Computed values

When FrSeO2F (010) in P21/m (film thickness 16.5 Å) is calculated with sX-LDA, the theoretical Eg^dir is 4.838 eV. We ran DFT (PBEsol) on silver selenate (001) in Fddd (film thickness 9.4 Å) and found that its theoretical Eg^dir is 0.604 eV. When a thin film exposing the (001) face of sodium antimony disulfide (thickness of about 11 Å, with substitution of the outermost Na by Ag) is calculated with hybrid DFT (HSE06), the theoretical Eg^dir is 0.881 eV. We ran HISS on an isolated sheet of germanium monosulfide in P63mc (3-layer) and found that its theoretical Eg^dir is 1.387 eV. In the lab, bulk GeS (Pnma) shows a smallest direct gap of 1.6 eV (single crystal, room-temperature absorption).